First-principles data

Ge2Ga2Te5 (#160), +1.5% (0001) biaxial strain, out-of-plane dimension fixed by LDA -> energy relative to the unstrained structure 4.617 meV/atom, mean biaxial stress (tension positive) 1.808 GPa
layered lithium nickel oxide by PBEsol -> elastic stiffness c12 163.2 GPa, elastic stiffness c13 69.96 GPa, elastic stiffness c33 201.3 GPa, elastic stiffness c44 46.81 GPa, largest local magnetic moment (spin contribution) 0.750 μ_B, Poisson's ratio (Hill) 0.377
AlCuCoPt (#99) by PBE -> mass per unit volume 11.04 g/cm^3, average nearest-neighbor distance 2.513 Å, unit-cell parameter a 2.903 Å, c-axis lattice parameter 6.148 Å, ⟨d⟩ from the Pt site to its 13 NNs 2.751 Å
TaNbCN (P3m1), -0.75% uniaxial strain along [0001] by PBEsol -> mean ε_trans 0.355 %
PZT 50/50 (#107), uniaxial strain ε = +1% along [001] by PBE -> computed smallest valence-to-conduction band gap at the same k-point 2.825 eV
baddeleyite titanium dioxide by PBE -> bulk modulus B 122 GPa; vs observed: bulk modulus 290 GPa (powder, high-pressure X-ray diffraction)
HfWO5 (Pm), -1.5% biaxial strain in the (100) plane by CHGNet 0.3.0 (machine-learned potential) -> mean atomic volume 13.9 Å³/atom
GaAl5N6 (R3) by PBEsol -> mean atomic volume 10.6 Å³/atom